First-principles data

Formula  Space group  System  Theory  Remark  Result  measured
trigonal Ga2Ni3Mn  P-3m1  -1.5% (0001) biaxial strain  SevenNet-0 (machine-learned potential)  -  frequency of the lowest Γ-point optical mode (negative values denote imaginary frequencies) 81.51 1/cm  -
inverse perovskite InLa3N  -  -  r²SCAN+SOC  -  cell volume per atom 27 A^3/atom  volume = 26.96 Å³/atom (diffraction)
hexagonal La2O3  P-3m1  -  GW (G0W0@r²SCAN)  -  calculated lowest direct band-gap energy E_dir 5.843 eV  La2O3 (C-form, Ia-3): optical gap = 5.6 eV (film, onset of strong absorption, UV absorption edge)
rocksalt sodium bromide  -  [110] axis strained by +2%, remaining dimensions unchanged  PBEsol  -  calculated lowest direct band-gap energy E_dir 3.979 eV  unstrained NaBr (Fm-3m): band gap = 7.1 eV
cubic InCu2Ta  Fm-3m  +2% (110) biaxial strain  PET-OMat-S (machine-learned potential)  without LO-TO splitting  highest-frequency Γ mode without LO–TO splitting 181 1/cm  -
PbGe7  P3m1  -  PET-MAD-S 1.6 (machine-learned potential)  -  Hill-averaged shear modulus G_H 30.13 GPa; Young's modulus E in the Hill approximation 76.26 GPa; stiffness matrix element C11 94.89 GPa; stiffness matrix element C12 35.10 GPa; stiffness matrix element C13 28.84 GPa; stiffness matrix element C33 113.3 GPa  -
rhombohedral PtPdH6  R-3  +0.8% (10-10) biaxial strain  SevenNet-l3i5 (machine-learned potential)  without LO-TO splitting  highest-frequency Γ mode without LO–TO splitting 1596 1/cm  -
tetragonal AgNiTi2  P4/mmm  keeping the Sc2NiAg lattice  PBEsol+SOC  -  net spin moment 0.4 μ_B/atom  -
rhombohedral RhTlF6  R-3  -  r²SCAN+SOC  -  cell volume per atom 14 A^3/atom  -
trigonal W2ZrTa3C3  P3m1  -  optB86b-vdW  -  cell volume per atom 14 A^3/atom  -
monoclinic BiAlSe  P2_1/m  -1.2% uniaxial strain parallel to [010]  LDA  -  strain energy 1.013 meV/atom; σ_uniaxial (tensile > 0) -0.758 GPa  -
monoclinic SnAuPd4  C2/m  +1.5% uniaxial strain parallel to [001]  PBEsol  -  cell volume per atom 16 A^3/atom  -
NaCaP  P4/nmm  -  LC-ωPBE  -  calculated lowest direct band-gap energy E_dir 6.701 eV  -
monoclinic In6Cu3Hf2La  C2/m  -  PBEsol  -  ΔH_f -0.1 eV per atom  -
monoclinic ZrS2Br2  C2/m  -  PET-OMat-S+D3(BJ) (machine-learned potential)  -  Hill-averaged shear modulus G_H 12.65 GPa; Young's modulus E in the Hill approximation 31.83 GPa; ν_H 0.258  -
monoclinic TiHfPb2O6  Cm  -  PBEsol  -  mean high-frequency relative permittivity 6.723; polarization-averaged long-wavelength refractive index 2.593  -